[DFT-PBEsol] tetragonal CuNi [P4/nmm]: net magnetic moment = 0.2 μB/atom
[DFT-PBEsol] (001)-oriented orthorhombic iron monoboride surface [Pnma], 4.0 Å thin film: net magnetic moment = 1.0 μB/atom
[r²SCAN+rVV10] Fe4Co [I4/mmm]: net magnetic moment = 2.5 μB/atom
[DFT (LDA)] KTiPBr [R3m], (11-20) surface, 7.5 Å film (remark: doubtful: the cells may differ in a second way, such as a distortion that only some of them made, so their differences needn't come from the stated change): net magnetic moment = 0.0 μB/atom
[RPBE] AgCo, (11-20)-oriented slab, ≈8-Å-thick layer: net magnetic moment = 0.8 μB/atom
[DFT (LDA)] monoclinic NiPd [C2/m]: net magnetic moment = 0.5 μB/atom
[AM05] tetragonal Ni3Co2Fe [P4mm]: net magnetic moment = 1.3 μB/atom
[DFT-r2SCAN] Bh PtCo: net magnetic moment = 1.2 μB/atom; vs lab value: PtCo (P4/mmm): saturation moment per atom 1.2 μB (magnetization)
[DFT (LDA)] (110)-oriented cubic CoMoTa2 surface [Fm-3m], 8.9 Å thin film: net magnetic moment = 0.1 μB/atom
[DFT-PBEsol] CuCrF4 [Cmmm], (100) surface, 13.5 Å film: net magnetic moment = 0.6 μB/atom
[DFT-PBEsol] (100)-oriented tetragonal VCuOTe surface [P4/nmm], 7.2 Å thin film: net magnetic moment = 0.3 μB/atom
[DFT-PBE] (110)-oriented tetragonal LCO surface [P4/mmm], 4.2 Å thin film: net magnetic moment = 0.7 μB/atom
[DFT-PBE] monoclinic CuAg2Co9 [Pm]: net magnetic moment = 1.2 μB/atom
[DFT-PBE] (110)-oriented tetragonal NiCoMn2 surface [P4/mmm], 8.1 Å thin film: net magnetic moment = 2.1 μB/atom
[rVV10] rhombohedral NiO8ICl [R3], ultrathin sheet, 1L: net magnetic moment = 0.2 μB/atom
[DFT-PBEsol] (010)-oriented orthorhombic CoFe3 surface [Cmmm], 5.9 Å thin film: net magnetic moment = 2.4 μB/atom
[DFT (LDA)] (010)-oriented orthorhombic NiCoFe surface [Imm2], 3.5 Å thin film (remark: doubtful): net magnetic moment = 1.7 μB/atom
[DFT-r2SCAN] Fe3Ge [Pm-3m]: net magnetic moment = 1.9 μB/atom; vs lab value: saturation moment per atom 1.65 μB (cubic)
[DFT-r2SCAN] MnLaAs, (100)-oriented slab, ~8 Å thick, indexed on the ordered crystal's axes: net magnetic moment = 0.8 μB/atom
[DFT-PBE] NaFeF3 [Cmcm]: net magnetic moment = 0.8 μB/atom
[DFT-PBEsol] (001)-oriented monoclinic tricobalt tetraselenide surface, 5.3 Å thin film: net magnetic moment = 0.2 μB/atom
[DFT-PBE] Ni2In-type CoMnGe: net magnetic moment = 1.1 μB/atom; vs lab value: saturation moment per atom 0.92 μB (Ni2In type)
[DFT-PBE] manganese phosphide, (100)-oriented slab, ≈8-Å-thick layer: net magnetic moment = 1.0 μB/atom
[DFT-PBEsol] (0001)-oriented trigonal Ni2Co surface [P-3m1], 12.0 Å thin film: net magnetic moment = 1.0 μB/atom